When Bi1 Ca1 La1 O6 Sr1 (space group Pc, #7) is calculated with r2SCAN meta-GGA, the D_calc is 6.37 g/cm3, the ΔE vs. competing phases is -24 meV per atom and the cohesive energy is 5.36 eV/atom.
When Ba7 Eu1 O16 (space group Cm, #8) is calculated with PBE0, the average volume per atom is 16 Å3/atom.
When B1 K1 Li2 N2 (space group I4/mmm, #139) is calculated with HSE06 hybrid DFT, the theoretical minimum direct band gap is 4.96 eV.
When ScIr2In (space group P4/mmm) is calculated with r2SCAN meta-GGA, the compression modulus is 191 GPa.
When Cr3 Te4 (space group C2/m, #12) is calculated with r2SCAN meta-GGA, the modulus of rigidity is 29 GPa and the elastic modulus (E) is 73 GPa.
When Mg2 Mn1 O6 W1 (space group P-1, #2) is calculated with r²SCAN+U, the compression modulus is 140 GPa.
When Cr3 Te8 Ti1 (space group R-3m, #166) is calculated with r²SCAN+rVV10, the elongation of the equilibrium crystal habit is 1, the flatness of the equilibrium crystal habit is 2.91, the fraction of the Wulff shape covered by the predominant {hkl} family is 56 %, the mean surface energy of the equilibrium morphology is 0.38 J m⁻², the energy of formation of a 5 nm nanocrystal is -0.365 eV/atom and the equilibrium morphology sphericity is 0.77.
We ran the study of a defect (r²SCAN, against HSE06's band edges) on a Li_{i} center in La3 O6 Sn1 (space group R-3, #148) and found that its E_form (mid-gap Fermi level, growth conditions favoring the defect) is 0.50 eV and its interstitial formation energy at mid-gap (elemental reference) is -0.98 eV.
We ran r²SCAN+U on a (021) slab of O5 Sr1 V2 (space group Pmmn, #59) and found that its surface energy per unit area is 0.8 J m⁻².
When Ga2 Ge1 N4 Zn1 (space group I-42m, #121) is calculated with r2SCAN meta-GGA, the ΔEf is -0.5 eV/atom.
When Hf2 In1 Nb1 (space group P4/mmm, #123) is calculated with r²SCAN+rVV10, the modulus of rigidity is 51 GPa and the elastic modulus (E) is 133 GPa.
In experiments on Sb8 Te9 (R-3m), the volume is 31.85 Å³/atom (293 K, diffraction). When Sb8 Te9 (space group R-3m, #166) is calculated with r²SCAN+rVV10, the average volume per atom is 33 Å3/atom.
When C12 N1 Ta4 Ti20 (space group P-3m1, #164) is calculated with r2SCAN meta-GGA, the D_calc is 6.37 g/cm3, the cohesive energy is 6.80 eV/atom and the D(EF) is 0.50 per eV per atom.
When ScSbO4 (space group Cmmm) is calculated with r²SCAN+rVV10, the average volume per atom is 12 Å3/atom.
We ran r²SCAN+rVV10 on MgHf3N4 (space group Pm-3m) and found that its ΔEf is -1.9 eV/atom.
When a (023) slab of Cu1 La16 O16 S8 Se3 (space group Cm, #8) is calculated with r2SCAN meta-GGA, the surface energy per unit area is 0.7 J m⁻².
When As2 Ba1 F12 (space group P-4m2, #115) is calculated with HSE06+D3, the ΔEf is -2.6 eV/atom.
We ran RPBE on a (001) slab of ordered Hf1.5Ti0.5N (space group Amm2, #38) (remark: on the Ti side of (001), next to Hf and Ti, at a higher saddle than the lowest, with the bond at 1.85 Å) and found that its RPBE transition-state energy for N2 dissociation is -0.95 eV.
We ran r2SCAN meta-GGA on a (110) slab of O5 Sb2 (space group C2/c, #15) and found that its surface energy per unit area is 1.1 J m⁻².
When Sr2(O2)F2 (space group C2/m) is calculated with r2SCAN meta-GGA, the D_calc is 4.38 g/cm3, the ΔE vs. competing phases is 17 meV per atom and the cohesive energy is 4.97 eV/atom.
In experiments on Bi2(SeO4)(TeO3)2 (C2/c), the density is 6.807 g/cm³ (calculated from unit cell, X-ray). We ran r2SCAN meta-GGA on Bi2(SeO4)(TeO3)2 (space group C2/c) and found that its D_calc is 6.49 g/cm3, its ΔE vs. competing phases is 21 meV per atom and its cohesive energy is 3.79 eV/atom.
We ran r2SCAN meta-GGA on Al2 O1 Y4 (space group I4/mmm, #139) and found that its modulus of rigidity is 41 GPa and its elastic modulus (E) is 104 GPa.
When KNa2BN2 (space group I4/mmm) is calculated with r2SCAN meta-GGA, the total magnetic moment per atom is 0.0 Bohr magnetons per atom.
We ran GGA-PBEsol on La23HgAl72 (space group P-6m2) and found that its ΔEf is -0.4 eV/atom.
Measurements on Mg3Sb2 (P-3m1) find a band gap of 0.82 eV (α, 298 K). When trigonal Mg3Sb2 is calculated with HSE06 hybrid DFT, the theoretical electronic band gap is 0.6 eV.
We ran r2SCAN meta-GGA on Ag2 Zn7 (space group Cmcm, #63) and found that its modulus of rigidity is 51 GPa and its elastic modulus (E) is 130 GPa.
When Mg2 Zn1 (space group Fm-3m, #225) is calculated with r2SCAN meta-GGA, the compression modulus is 42 GPa.
When Bi2 Fe1 Hf4 (space group I4/mcm, #140) is calculated with r2SCAN meta-GGA, the D_calc is 12.48 g/cm3, the ΔE vs. competing phases is -53 meV per atom, the cohesive energy is 5.23 eV/atom and the D(EF) is 0.58 per eV per atom.
When a (01-11) slab of Al1 W2 (space group P-3m1, #164) is calculated with RPBE, the DFT-RPBE adsorption energy Ead of molecularly adsorbed N2 is -0.72 eV.
When the (100) surface of Ni5GaAl2 (space group I4/mmm) (no spin) is calculated with r2SCAN meta-GGA, the surface energy per unit area is 1.8 J m⁻².
We ran r2SCAN meta-GGA on LiNbO3-type ZnSnO3 (space group R3c, #161) and found that its D_calc is 6.86 g/cm3, its ΔE vs. competing phases is 32 meV per atom and its cohesive energy is 4.39 eV/atom.
When Mn2 Se6 Ta1 (space group C2/m, #12) is calculated with r²SCAN+rVV10, the average volume per atom is 22 Å3/atom.